DFT results

crystal & space group & system & method & mean atomic volume [Å^3/atom] & experiment \\
\hline
cubic W₃Ti & No. 223 & - & EAM (force field) & 16.6 & - \\
rhombohedral MgPtO₃ & No. 161 & - & MACE-MPA-0 (machine-learned potential) & 10.8 & - \\
tetragonal Li₂CdSnS₄ & No. 121 & -3% biaxial strain parallel to (001) & PBEsol+D3(BJ) & 21.1 & unstrained Li2CdSnS4 (Pmn21): volume = 22.48 Å³/atom (296 K, diffraction) \\
rhombohedral SnP (tin monophosphide) & No. 160 & - & r2SCAN+D3(BJ) & 26.5 & - \\